r2SCAN gives Zn2Si2SbAs3 in C2, no. 5 a cell volume per atom of 22.9 Å³ per atom. r2SCAN gives SrPdCu in Imma, no. 74 a cell volume per atom of 19.4 Å³ per atom. r2SCAN predicts that Sc27(CN)N26 in I4mm, no. 107 has a cell volume per atom of 11.4 Å³ per atom. r2SCAN gives HfCoGa in P-62m, no. 189 a cell volume per atom of 15.0 Å³ per atom. r2SCAN+rVV10 predicts that Hg2CdTe2S in Cmc21, no. 36 has a cell volume per atom of 31.2 Å³ per atom. r2SCAN predicts that Nd2ZnPtO6 in P21/c, no. 14 has a cell volume per atom of 12.3 Å³ per atom. r2SCAN+rVV10 predicts that K3GaV2O8 in P-3m1, no. 164 has a cell volume per atom of 14.1 Å³ per atom. r2SCAN predicts that Dy2Cu2Sn in Cmmm has a cell volume per atom of 20.9 Å³ per atom. r2SCAN predicts that Lu3Co2Al3 in Cmcm, no. 63 has a cell volume per atom of 18.8 Å³ per atom. r2SCAN predicts that TaWNi6 in Pmm2, no. 25 has a cell volume per atom of 11.8 Å³ per atom. Experiment gives Mg2Ni (P6222) a volume of 17.25 Å³/atom (diffraction). r2SCAN predicts that hexagonal Mg2Ni in P6222 has a cell volume per atom of 16.7 Å³ per atom. r2SCAN gives CsCu2VSe4 in Ama2, no. 40 a cell volume per atom of 26.9 Å³ per atom. r2SCAN predicts that ScRh3Sb in I4mm has a cell volume per atom of 18.3 Å³ per atom. r2SCAN gives Na2MgGeO4 in I-4, no. 82 a cell volume per atom of 13.1 Å³ per atom. Experimentally, CsYCdSe3 (Cmcm) has a volume of 30.91 Å³/atom (153 K, diffraction). r2SCAN+rVV10 gives CsYCdSe3 in Cmcm, no. 63 a cell volume per atom of 31.1 Å³ per atom. r2SCAN gives MnFeB in Ima2, no. 46 a cell volume per atom of 9.4 Å³ per atom. r2SCAN predicts that orthorhombic MgSiN2 in Pna21 has a cell volume per atom of 10.6 Å³ per atom. r2SCAN gives AgCr3O8 in C2/m a cell volume per atom of 13.3 Å³ per atom. r2SCAN predicts that Mg2Pd5Sb in Pbam, no. 55 has a cell volume per atom of 15.9 Å³ per atom. r2SCAN predicts that V6GeSi in Pm-3 has a cell volume per atom of 13.0 Å³ per atom. r2SCAN predicts that Hf8Zr7TcO32 in P1 has a cell volume per atom of 11.3 Å³ per atom. r2SCAN+rVV10 gives PbSnTe2 in R-3m a cell volume per atom of 33.0 Å³ per atom. r2SCAN gives Mg3MnNi8 in R3m, no. 160 a cell volume per atom of 12.6 Å³ per atom. r2SCAN+U gives TiSn2O6 in P42/mnm, no. 136 a cell volume per atom of 11.6 Å³ per atom.